Computed values

Task: estimate the r2SCAN meta-GGA result for Sn (No. 194).
Answer: mean atomic volume 35.3 A^3/atom
In experiments on Sn (I41/amd), the volume is 27.06 Å³/atom (298 K, diffraction).

Q: What does WC give for Mg5Au6Ga (C2/m) (remark: doubtful)?
A: The average DOS within approximately ±0.4 eV of the Fermi level is 0.328 states/eV per atom.

Task: estimate the DFT (PBEsol) result for Ge substituting for Ga (site 2 of 3) in Ga6AlSb7 (Imm2) (1 in 12) (remark: doubtful).
Answer: energy of substitution 0.89 eV

Q: What does HSE06 hybrid DFT give for a (010)-oriented surface of CuZnGaSe3 (copper zinc gallium selenide) (No. 8) (film thickness 7.9 Å)?
A: The calculated electronic band gap is 2.32 eV.